With HSE06@PBE, we obtain for Ga3AlAs4 in P3m1 a calculated minimum vertical band gap of 1.113 eV. In experiments on Ga0.75Al0.25As (alloy, F-43m), the band gap is 1.81 eV (film, 300 K, direct, reflectivity).
With GW (G0W0@PBE), we obtain for zinc-blende cadmium(II) telluride in F-43m a calculated minimum vertical band gap of 1.565 eV. When it is measured, the band gap is 1.45 eV (cubic).
With HSE06@PBE, we obtain for tetragonal anhydrous beryllium sulfate (under an applied pressure of 4 GPa) a calculated minimum vertical band gap of 9.586 eV.
With GW (G0W0@PBE), we obtain for SnPN3 in Amm2 a calculated minimum vertical band gap of 2.644 eV.
With GW (G0W0@PBE), we obtain for 4H-carborundum (-1.2% (0001) biaxial strain) a calculated minimum vertical band gap of 4.291 eV. As measured, unstrained SiC (cubic, F-43m) has a smallest direct gap of 6.0 eV (300 K).
With HSE06@PBE, we obtain for dibismuth tritelluride (Bi2Te3) in Pnma a calculated minimum vertical band gap of 0.714 eV. When Bi2Te3 (R-3m) is measured, the smallest direct gap is 0.18 eV.
Calculations on InY2AlN4 in P3m1 (-1% (0001) biaxial strain) with WC yield a calculated minimum vertical band gap of 1.166 eV.
Calculations on SnSiO4 in Cmmm (+0.5% [100] uniaxial strain) with GW (G0W0@LDA) yield a calculated minimum vertical band gap of 3.789 eV.
Calculations on PX-phase lead(II) titanate (-1% [001] uniaxial strain) with GGA-PBE yield a calculated minimum vertical band gap of 2.482 eV.
With GGA-PBE, we obtain for Ti2N2O in Cc (-3.6% biaxial strain in the (001) plane, other dimensions held) a calculated minimum vertical band gap of 1.505 eV.
With r²SCAN+D4, we obtain for InGaS2 in P-6m2 (cell parameters taken from InGaSe2) a calculated minimum vertical band gap of 0.898 eV.
Calculations on cubic barium metatitanate (+1% [111] uniaxial strain) with GGA-PBEsol yield a calculated minimum vertical band gap of 1.842 eV. Experiment gives unstrained BaTiO3 (Pm-3m) a band gap of 3.41 eV (thermal gap from high-temperature equilibrium conductivity (above 600 C), conductivity minimum vs PO2).
With HSE06@PBE, we obtain for Sr2YInSe5 in Cmc21 a calculated minimum vertical band gap of 2.170 eV.
With GGA-PBE, we obtain for Ta2O5 in Cmmm (+2.25% biaxial strain in the (001) plane) a calculated minimum vertical band gap of 2.788 eV. As measured, unstrained Ta2O5 (Amm2) has a band gap of 4.0 eV (powder, diffuse reflectance).
With PBEsol0, we obtain for Ga3AlSb2As2 in P-4m2 a calculated minimum vertical band gap of 1.601 eV.
Calculations on trigonal potassium germanium fluoride (under uniaxial strain of +1% in the [0001] direction, other dimensions fixed) with GGA-PBEsol yield a calculated minimum vertical band gap of 6.033 eV.
Calculations on lead zirconate titanate 50/50 (Pb2ZrTiO6) in Amm2 with revTPSS yield a calculated minimum vertical band gap of 2.218 eV.
Calculations on GaI3O9 in P63 with r2SCAN meta-GGA yield a calculated minimum vertical band gap of 4.010 eV. As measured, it has an optical gap of 3.94 eV (at an unstated temperature, by optical measurement).
With HSE06 hybrid DFT, we obtain for KLaTi2O6 in P4/mmm (-2.4% (001) biaxial strain) a calculated minimum vertical band gap of 3.659 eV.
Calculations on CaCdZn6S8 in P-42m with r2SCAN meta-GGA yield a calculated minimum vertical band gap of 2.461 eV.
Calculations on Sc2TaNbO8 in P2 (applied [010]–[100] shear of +4.5%) with HSE06 hybrid DFT yield a calculated minimum vertical band gap of 5.288 eV.
Calculations on BeY2As2Te in P-6m2 with HSE06 hybrid DFT yield a calculated minimum vertical band gap of 2.203 eV.
Calculations on Ga3PAs2 in P3m1 (-1% uniaxial strain along [1-100]) with optB88-vdW yield a calculated minimum vertical band gap of 0.776 eV.
With r2SCAN meta-GGA, we obtain for BST 50/50 (BaSrTi2O6) in P4mm a calculated minimum vertical band gap of 2.800 eV. As measured, BaSrTi2O6 (alloy, Pm-3m) has a smallest direct gap of 3.96 eV (film, optical transmittance).
Calculations on CsRbZrF6 in P3m1 with GGA-PBE yield a calculated minimum vertical band gap of 7.021 eV.
Calculations on Si5C4Ge in Cm (applied [100]–[010] shear of +2.25%) with GFN1-xTB (tight binding) (remark: doubtful: the gap is so narrow that the bands may be crossed or inverted) yield a calculated minimum vertical band gap of 0.060 eV.
Calculations on InGa2Al2Sb5 in Imm2 (under an applied pressure of 4 GPa) with PBE+D3(BJ) yield a calculated minimum vertical band gap of 0.610 eV.
Calculations on CsRbBr2 in P4/mmm with GGA-PBEsol yield a calculated minimum vertical band gap of 4.116 eV.
Calculations on Cd2TeSe in Cm (-1.5% uniaxial strain along [010]) with HSE06@PBE yield a calculated minimum vertical band gap of 1.105 eV.
Calculations on Ge4SSe3 in Pm with GW (G0W0@PBE) yield a calculated minimum vertical band gap of 1.286 eV.
Calculations on SnSiGe2 in P-4m2 with HSE03 (remark: doubtful: the step to a band edge, which was taken from another method's bands, may not hold here) yield a calculated minimum vertical band gap of 0.549 eV.
Calculations on BaTiO2S in P4/mmm with GLLB-SC yield a calculated minimum vertical band gap of 1.931 eV.